DFT (r2SCAN) run on YScCu [I4mm] finished: E_form = -0.1 eV per atom
DFT (PBEsol) run on NiSbY [F-43m, no. 216], (001) plane strained biaxially by -3.6% finished: mean atomic volume = 19 Å^3/atom [measured: unstrained NiSbY (F-43m): volume = 20.96 Å³/atom (diffraction)]
PET-OMat-S (machine-learned potential) run on Mo₅Ta₃ [Im-3m, no. 229] finished: E_form = -0.1 eV per atom
DFT (PBEsol) run on Ba₂HfO₆Sc [Fm-3m, no. 225] finished: E_form = -3.2 eV per atom
DFT (PBEsol) run on Cd2Hg2ZnTe5 [Cm] finished: bulk modulus B_0 = 43 GPa
DFT (PBEsol) run on In₃Sn [I4/mmm, no. 139] (remark: without LO-TO splitting) finished: top zone-centre optical mode = 113 1/cm
DFT (r2SCAN) run on ordered Cu₃In₀.₅Al₀.₅ [P-6m2, no. 187] finished: E_form = -0.1 eV per atom
rMS-RPBEl run on LaRuSn₃ [I4mm, no. 107] finished: E_form = -0.5 eV per atom
rVV10 run on Cl₂O₂ScV [Pmm2, no. 25] finished: magnetic moment per atom = 0.3 Bohr magnetons per atom
LAK run on AuCu₃Mg₂ [R-3m, no. 166] finished: DOS near E_F (about ±0.2 eV) = 0.408 states/eV per atom
DFT (r2SCAN) run on CoFe₃Mn₂ [P4/mmm, no. 123], at 10 GPa (remark: doubtful) finished: magnetic moment per atom = 0.7 Bohr magnetons per atom
DFT (PBEsol) run on Au2AgIn2Sn [P-4m2], -2.25% biaxial strain in the (001) plane finished: lowest zone-centre optic mode frequency (negative when imaginary) = 41.02 1/cm
PET-MAD-S 1.6 (machine-learned potential) run on ScInAl2N4 [P-4m2], -1.2% biaxial strain in the (100) plane finished: strain-induced change in total energy = 4.023 meV per atom, ⟨σ_∥⟩ (tension positive) = -4.309 GPa
DFT (r2SCAN) run on ordered SrSe₀.₈Te₀.₂ [Immm, no. 71] finished: calculated bandgap energy = 2.4 eV
PET-OMat-S (machine-learned potential) run on CsNdS₂ [P6₃/mmc, no. 194], at 2 GPa finished: mean atomic volume = 30 Å^3/atom
SG4 run on In₃Zr [Fmmm, no. 69] finished: DOS near E_F (about ±0.4 eV) = 0.387 states/eV per atom